DFT results

Crystal	Space group	System	Theory	Theoretical band-gap energy [eV]	experiment
InS	F-43m	-	r2SCAN meta-GGA	0.0	InS (Pnnm): band gap = 1.9 eV (single crystal, 300 K, optical measurements)
HfZr2TiO8	P2	at 6 GPa	DFT (PBE)	3.0	-
Y3O4Cl	P4/mmm	-	SCAN	1.9	-
wurtzite InP	P63mc	at 1 GPa	GW (G₀W₀@PBE)	1.2	InP (P63mc): band gap = 1.42 eV (nanostructure, 300 K, photoluminescence)
cubic CaTiO3	-	-	r2SCAN meta-GGA	2.3	CaTiO3 (Pnma): band gap = 3.6 eV (approximate)
Sn2Ge2SeTe3	No. 6	(001) plane strained biaxially by +1%	GW (G₀W₀@PBE)	0.7	-
CSi3	P3m1	-	rSCAN	0.0	-
Ga2AlAs3	No. 44	(001) plane strained biaxially by +2%	HSE06@PBE	1.4	-
cubic TiS2	No. 227	at a pressure of 6 GPa	r2SCAN meta-GGA	0.0	TiS2 (1T, P-3m1) at ambient pressure: band gap = 0.17 eV
YScAl4N6	No. 8	-	rev-vdW-DF2	2.5	-
Ru3Co3Ni	No. 160	+1.5% uniaxial deformation along [0001]	DFT (PBEsol)	0.0	-
Ag2Cu2PF	No. 99	at a pressure of 5 GPa	DFT-LDA	0.0	-